First-principles data

- Pb2ZrTiO6 (P4mm), +0.5% biaxial strain in the (001) plane: DFT-LDA strain along the (001) plane normal -0.639 %
- Sn3S5Se (No. 156), uniaxially strained by +2% along [11-20]: PBE+D3(BJ) harmonic mean of the directional hole effective masses 0.558 m_0, strain-induced change in total energy 2.911 meV/atom, uniaxial stress (+ tensile, − compressive) 2.020 GPa
- SrMgSe2 (No. 123): PBE0@PBE calculated smallest direct gap 2.380 eV
- Hf2V2Si3Ge (No. 6): DFT (PBEsol) electronic density of states near the Fermi level (within about 0.2 eV) 0.679 states/eV per atom
- InGaTe3 (No. 194): PET-OMat-S (machine-learned potential) V/N 33 A^3/atom
- CuBiO2 (No. 99): DFT (PBEsol) E_f -0.8 eV atom⁻¹
- In2GaAs3 (No. 119), +2.4% biaxial strain parallel to (001), zero out-of-plane strain: PET-OMat-S (machine-learned potential) lowest zone-center optical phonon frequency (negative if imaginary) 53.13 1/cm
- Pb3LaTa3O12 (No. 160), uniaxially strained by +1% along [0001]: DFT (PBEsol) calculated smallest direct gap 2.929 eV
- Fe2CoCu (No. 47): DFT (PBEsol) D(E_F) 0.908 states/eV per atom, Fermi-surface average of v_F 2.954 10⁵ m/s, largest on-site spin moment 2.396 μ_B
- L12 Pt3Fe (Pm-3m): MACE-MPA-0 (machine-learned potential) (remark: not the ground state; without LO-TO splitting) highest Γ-point phonon frequency 184 1/cm
- boron nitride (No. 194), +3.6% equibiaxial strain in (0001): r2SCAN meta-GGA (remark: doubtful) harmonic mean of the directional hole effective masses 1.305 m_0
- Hf2Ti2C3N (No. 166): PET-OMat-S (machine-learned potential) Voigt–Reuss–Hill shear modulus 170.2 GPa, Young's modulus (Voigt–Reuss–Hill average) 411.6 GPa, elastic stiffness constant C11 462.8 GPa, elastic stiffness constant C12 123.9 GPa, elastic stiffness constant C13 124.2 GPa, elastic stiffness constant C33 450.2 GPa
- cubic spinel cadmium indate, uniaxially strained by +0.5% along [110]: CHGNet 0.3.0 (machine-learned potential) strain-induced change in total energy 0.116 meV/atom, uniaxial stress (+ tensile, − compressive) 0.464 GPa
- Ti3AlGe2 (P63/mmc): PET-MAD-S 1.6 (machine-learned potential) elastic stiffness constant C44 103.0 GPa
- gallium antimonide-I, uniaxially strained by +0.75% along [110]: DFT (PBEsol) calculated VBM–CBM gap 0.0 eV; vs expt.: unstrained GaSb (zincblende, F-43m): band gap = 0.81 eV (4 K)
- Ti2PbC (No. 194), -1.5% equibiaxial strain in (0001): DFT (PBE) electronic density of states near the Fermi level (within about 0.2 eV) 0.511 states/eV per atom
- CdMnO2 (R-3m): DFT (PBEsol) calculated VBM–CBM gap 0.0 eV
- GaAl2 (No. 15), pressure: 4 GPa: DFT (PBEsol) V/N 16 A^3/atom
- MnZn2Te3 (No. 8), uniaxially strained by +0.8% along [100]: DFT (PBE) a 7.609 angstrom, b lattice parameter 13.21 angstrom, c 4.402 angstrom, density ρ 5.227 g/cc, mean nearest-neighbour distance 2.683 angstrom, shortest Te–X distance (X in the first shell) 2.677 angstrom
- Ga2AuBi3 (No. 191): PBE+D3(BJ) electronic density of states near the Fermi level (within about 0.2 eV) 0.480 states/eV per atom
- HfTi2N3 (No. 10): DFT (PBEsol) calculated VBM–CBM gap 0.0 eV
- GaAl2N3 (No. 156): DFT (PBEsol) elastic stiffness constant C33 424.3 GPa, elastic stiffness constant C44 98.01 GPa, Hill-averaged Poisson ratio 0.258, empirically estimated Vickers hardness 17.27 GPa, speed of sound (longitudinal, polycrystalline) 9.072 km/s, polycrystalline shear wave velocity 5.184 km/s
- α-gallium(III) nitride: DFT-LDA elastic stiffness constant C33 402.9 GPa, elastic stiffness constant C44 93.61 GPa, Hill-averaged Poisson ratio 0.267, empirically estimated Vickers hardness 16.59 GPa, speed of sound (longitudinal, polycrystalline) 7.448 km/s, polycrystalline shear wave velocity 4.202 km/s; vs expt.: C33 = 398 GPa (wurtzite, single crystal, bulk), C44 = 105 GPa (298 K), Poisson's ratio = 0.183 (298 K), microindentation hardness = 10.2 GPa (wurtzite), longitudinal speed of sound = 7.799 km/s (single crystal, average of measured single-crystal elastic constants), transverse speed of sound = 4.44 km/s (from the single-crystal elastic constants)
- Nb2Mo2S5Se3, nanosheet, in-plane ε_xx = ε_yy = +1%: revPBE electronic density of states near the Fermi level (within about 0.2 eV) 0.543 states/eV per atom